First-principles data

Formula & Space group & Case & experiment & Functional & Theoretical band gap [eV] \\
\hline
Tl$_{2}$ZrCl$_{4}$Br$_{2}$ & C2/m, #12 & - & - & GLLB-SC & 5.22 \\
Zr2Ni2In & Cmmm & (100) surface, 7.8 Å film & - & HSE06 & 0.00 \\
PdRuF$_{6}$ & R$\bar{3}$, #148 & - & - & r2SCAN & 0.00 \\
Rh3In & I4/mmm & (100) surface, 3.9 Å film & - & HISS & 0.00 \\
Rb5H3Cl2 & C2/m & - & - & HSE12s & 4.08 \\
ScPt & - & thin (110)-oriented layer, about 14 Å thick & - & GAM & 0.00 \\
FrRb$_{2}$Br$_{3}$ & P$\bar{3}$m1, #164 & - & - & SG4 & 4.11 \\
cubic CsCdCl$_{3}$ & - & - & CsCdCl3 (P63/mmc): optical gap = 4.75 eV (optical absorption) & HSE06@PBE & 2.99 \\
CoAu2Zn5 & I4/mmm & - & - & LDA & 0.00 \\
CaTaNO2 & Pmc21 & - & CaTaNO2 (orthorhombic perovskite, Pnma): band gap = 2.47 eV (powder, UV-vis diffuse reflectance) & MN12-SX & 2.72 \\
SrPdAs & Cmcm, #63 & - & - & optPBE-vdW & 0.00 \\
NaCl-type RuH & - & (110) surface plane, 8.4 Å film & - & HSE06 & 0.00 \\
In$_{2}$BiTe & Cmcm, #63 & (110) surface plane, 9.1 Å film & - & HSE06 & 0.00 \\
Sc$_{4}$Ti$_{4}$Si$_{3}$Ge & I4mm, #107 & - & - & WC & 0.00 \\
Mn$_{3}$Co & - & thin (0001)-oriented layer, about 8 Å thick, with Ru for the outermost Co & - & HSE06 & 0.00 \\
Pd$_{3}$Cu & - & thin (0001)-oriented layer, about 9 Å thick, with Mn for the outermost Cu & - & r2SCAN & 0.00 \\
CdTe & P4$_{2}$/mnm, #136 & (001) surface plane, 11.5 Å film & bulk CdTe (zinc blende, F-43m): band gap = 1.5 eV & HSE06 & 2.12 \\
Rb$_{2}$NaRhCl$_{6}$ & P$\bar{3}$m1, #164 & - & - & HSEsol & 3.53 \\
Ti$_{2}$V$_{2}$CN$_{3}$ & R$\bar{3}$m, #166 & (11$\bar{2}$0) surface plane, 4.4 Å film & - & r2SCAN & 0.00 \\
In$_{6}$AlGa$_{3}$P$_{10}$ & Pm, #6 & - & - & HSE06 & 1.59 \\
NbWTe4 & Cm & sheet, 2 layers & - & r2SCAN+rVV10 & 0.00 \\
Ti4Mo & I4/m & (100) surface, 10.7 Å film & - & HISS & 0.00 \\
Cd$_{3}$HgS$_{2}$Te$_{2}$ & P3m1, #156 & (11$\bar{2}$0) surface plane, 4.4 Å film & - & HSE06 & 2.92 \\
RuOsTe$_{4}$ & P2/m, #10 & (110) surface plane, 12.8 Å film & - & HISS+SOC & 1.40 \\